MgSn2CdS4 (Cmmm), at 4 GPa | DFT (PBE) | theoretical band gap: 0.00 eV
Na2WO4 (Fd-3m, cubic) | DFT (PBE) | V/N: 14.1 Å³ per atom; vs measured: volume = 13.59 Å³/atom (298 K, diffraction)
GeSb (F-43m, cubic) | DFT (PBE) | V/N: 33.5 Å³ per atom
RuCo2Si6 (P-3m1, trigonal), +1.5% strain applied along the [0001] axis | DFT (PBEsol) | average transverse strain: -0.506 %
CuSb2GaTe5 (P3m1, trigonal) | PBE+D3(BJ) | enthalpy of formation: -0.11 eV per atom
MgZnO2 (P3m1, trigonal) | r2SCAN meta-GGA | cell length a: 2.998 Å | c-axis length: 14.65 Å | mass density: 5.314 g/cc | mean nearest-neighbour (NN) spacing: 2.110 Å | shortest Zn nearest-neighbour distance: 2.128 Å | d_max from Zn to its first coordination shell: 2.137 Å
rocksalt ZnO, [110], [001] shear strain component = +1.5% | CHGNet 0.3.0 (machine-learned potential) | strain energy Es: 0.472 meV per atom | stress in shear: 0.950 GPa
NaLiH2 (P4/mmm), +2% biaxial strain in the (001) plane, other dimensions held | GW (G0W0 from PBE) | theoretical direct band gap: 5.940 eV
TaNb2CN2 (P-6m2, hexagonal), +1.5% equibiaxial strain in (0001) | DFT (PBEsol) | DOS within ~0.2 eV of EF: 0.416 states/eV per atom | strain energy Es: 10.97 meV per atom | ⟨σ∥⟩ (tension positive): 10.80 GPa
AlBN2 (Amm2, orthorhombic), at a pressure of 0.5 GPa | rVV10 (remark: doubtful) | directional harmonic mean hole mass ⟨1/mh*⟩⁻¹: 1.835 m₀
rocksalt TiC | DFT (PBE) | DOS within ~0.2 eV of EF: 0.150 states/eV per atom | mean carrier speed at the Fermi energy: 5.655 10⁵ m/s
TiGeO4 (Cmmm, orthorhombic), using the SnGeO4 cell parameters | DFT (PBE) (remark: without LO-TO splitting) | highest phonon wavenumber at q = 0 (without LO–TO splitting): 680 cm⁻¹